DFT results

We ran PBEsol on NaH2PO3Te (space group #8) (remark: doubtful) and found that its hole conductivity effective mass (directional harmonic mean) is 1.110 m_e.

When Rb2GeSe3 (space group C2/m) is calculated with PBE, the hole conductivity effective mass (directional harmonic mean) is 1.566 m_e.

Experiment gives ZrSiO4 (I41/amd) a shear modulus of 109.3 GPa (single crystal, 295 K, Voigt-Reuss-Hill average of measured adiabatic elastic constants). Experiment gives ZrSiO4 (zircon, I41/amd) a Young's modulus of 206 GPa. We ran r²SCAN+rVV10 on ZrSiO4 (space group #119) and found that its hole conductivity effective mass (directional harmonic mean) is 4.401 m_e, its G_VRH is 63.07 GPa, its E_VRH is 172.2 GPa, its C11 is 334.7 GPa and its C12 is 132.8 GPa.

Measurements on unstrained Ni2GeO4 (spinel, Fd-3m) find an ordered moment of 2.2 μB (for Ni, neutron diffraction). We ran r2SCAN on spinel Ni2GeO4 (under biaxial strain of +1.5% in the (001) plane, other dimensions fixed) and found that its hole conductivity effective mass (directional harmonic mean) is 1.513 m_e, its largest local magnetic moment (spin contribution) is 1.664 Bohr magnetons and its average in-plane stress (σxx + σyy)/2 (tensile > 0) is 6.547 GPa.

We ran r2SCAN on h-BN (space group #194) (uniaxial strain ∥ [1-100]: +1.6%) (remark: doubtful) and found that its hole conductivity effective mass (directional harmonic mean) is 1.032 m_e.

We ran PBE on Rb3PBr6 (space group #225) and found that its hole conductivity effective mass (directional harmonic mean) is 1.136 m_e.

We ran PBE on CaSnTi2O6 (space group P4/mmm) (remark: doubtful) and found that its hole conductivity effective mass (directional harmonic mean) is 0.814 m_e.

We ran PBEsol on TiSiO4 (space group #216) (F-43m starting geometry) (remark: doubtful) and found that its hole conductivity effective mass (directional harmonic mean) is 1.624 m_e.

We ran rev-vdW-DF2 on bulk Janus 3R-MoSSe (uniaxial strain ∥ [11-20]: -1%) and found that its hole conductivity effective mass (directional harmonic mean) is 0.869 m_e, its strain energy per atom is 1.127 meV per atom and its uniaxial normal stress (compression negative) is -1.883 GPa.

When La2ScAlO6 (space group #127) is calculated with PBEsol (remark: doubtful), the hole conductivity effective mass (directional harmonic mean) is 0.958 m_e.

We ran PBE on Ge3Si3N8 (space group #6) ([100]–[010] shear strain: +3%) and found that its hole conductivity effective mass (directional harmonic mean) is 1.200 m_e, its strain energy per atom is 2.562 meV per atom and its shear stress τ is 2.333 GPa.

When InGa2AlO6 (space group #8) is calculated with LAK (remark: doubtful), the hole conductivity effective mass (directional harmonic mean) is 4.149 m_e.